TeSe2 (C2/m)
functional: r²SCAN+rVV10
calculated band gap: 0.40 eV

orthorhombic Pb4SnTe5 (Immm)
functional: r²SCAN
calculated band gap: 0.79 eV
observed: Pb0.8Sn0.2Te (alloy, Fm-3m): band gap = 0.21 eV (300 K, p-type, electrolyte contact, near-surface region, capacitance-voltage extrapolation)

TeO2 (Fdd2)
functional: HSE06
calculated band gap: 4.46 eV
observed: TeO2 (amorphous): optical gap = 3.37 eV

trigonal Al4Ga2N5P (P3m1), biaxial ε∥ = +0.75%, (11-20) plane
functional: HSEsol+SOC
calculated band gap: 0.00 eV

cubic AuGeSc (F-43m)
functional: LAK
calculated band gap: 0.53 eV

hexagonal BaCdMg (P-6m2)
functional: HSE06
calculated band gap: 0.00 eV

cubic Cr4NbTi (F-43m)
functional: MS1
calculated band gap: 0.00 eV

trigonal S4Te2Zr3 (P3m1)
functional: HSE12s
calculated band gap: 0.00 eV

D022 NbPd3 (I4/mmm), -1% biaxial strain in the (110) plane
functional: HSE06
calculated band gap: 0.00 eV

GeSe2O6 (P21/c), +1% biaxial strain in the (100) plane, other dimensions held
functional: PBEsol0
calculated band gap: 6.41 eV
observed: unstrained GeSe2O6 (P21/c): band gap = 5.27 eV (powder, optical diffuse reflectance)

tetragonal Ga2NP (P4/mmm), biaxial ε∥ = +1.2%, (001) plane
functional: rev-vdW-DF2
calculated band gap: 0.00 eV

rhombohedral CLiLuO6Si (R3)
functional: HSE06
calculated band gap: 5.82 eV